Computed values

Formula & Space group & System & Functional & Remark & Result & experiment \\
\hline
Li$_{4}$YSc$_{3}$Te$_{8}$ & C2/m & - & DFT (r2SCAN) & - & harmonic average of the effective mass of holes over crystal directions 0.273 m₀ & - \\
CsPbBr$_{3}$ (caesium lead bromide) & P4/mbm & -2% [001] uniaxial strain & DFT-PBEsol & - & harmonic average of the effective mass of holes over crystal directions 0.178 m₀; elastic strain energy 2.409 meV/atom; uniaxial tensile stress (negative in compression) -0.993 GPa & unstrained CsPbBr3 (Pnma): hole mass = 0.26 m_e (angle-resolved photoelectron spectroscopy) \\
Sc$_{2}$SeTe$_{2}$ & R3m & (0001) plane strained biaxially by +2.4% & r²SCAN+rVV10 & - & harmonic average of the effective mass of holes over crystal directions 0.602 m₀; elastic strain energy 9.423 meV/atom; average in-plane stress (tensile positive) 2.236 GPa & - \\
hexagonal mercury monoxide & - & +1.5% biaxial strain in (10$\bar{1}$0), no Poisson relaxation & r²SCAN-L & doubtful & harmonic average of the effective mass of holes over crystal directions 2.203 m₀ & - \\
half-Heusler ZrPdPb & F$\bar{4}$3m & - & DFT (LDA) & - & harmonic average of the effective mass of holes over crystal directions 0.501 m₀ & - \\
MgHCl & P6$_{3}$/mmc & +2.25% biaxial strain in (11$\bar{2}$0), no Poisson relaxation & DFT (r2SCAN) & - & harmonic average of the effective mass of holes over crystal directions 0.879 m₀; elastic strain energy 4.659 meV/atom; average in-plane stress (tensile positive) 1.769 GPa & - \\
Bi$_{3}$NbO$_{7}$ & C222$_{1}$ & (010) plane strained biaxially by +1.6% & mBJ & - & harmonic average of the effective mass of holes over crystal directions 3.917 m₀ & - \\
NaAgO$_{2}$ & Cmcm & - & DFT-PBEsol & - & harmonic average of the effective mass of holes over crystal directions 2.043 m₀ & - \\
KTaO$_{3}$ (potassium metatantalate) & Cmmm & - & DFT (LDA) & - & harmonic average of the effective mass of holes over crystal directions 2.108 m₀ & - \\
CdBi$_{2}$S$_{4}$ & R$\bar{3}$m & +1.5% strain along the [1$\bar{1}$00] axis, no transverse cell relaxation & r²SCAN+D3(BJ) & - & harmonic average of the effective mass of holes over crystal directions 1.970 m₀; elastic strain energy 1.480 meV/atom; uniaxial tensile stress (negative in compression) 1.423 GPa & - \\
C2I4O2Pt2 & C2/c & -1.5% biaxial strain in the (001) plane & r²SCAN+D3(BJ) & doubtful & harmonic average of the effective mass of holes over crystal directions 2.150 m₀ & - \\
Ruddlesden-Popper dibarium stannate & - & +1% [110] uniaxial strain & DFT (r2SCAN) & doubtful & harmonic average of the effective mass of holes over crystal directions 1.888 m₀ & - \\